Formula, Symmetry, Theory, Formation energy [eV per atom], measured
CaGeO3 perovskite, Pnma, vdW-DF2, -2.4, "CaGeO3 (P-1): formation enthalpy -1280 kJ/mol (298 K, thermochemical tables)"
millerite (NiS), -, HSEsol, -0.6, "formation enthalpy -0.425 eV/atom (millerite, 298.15 K)"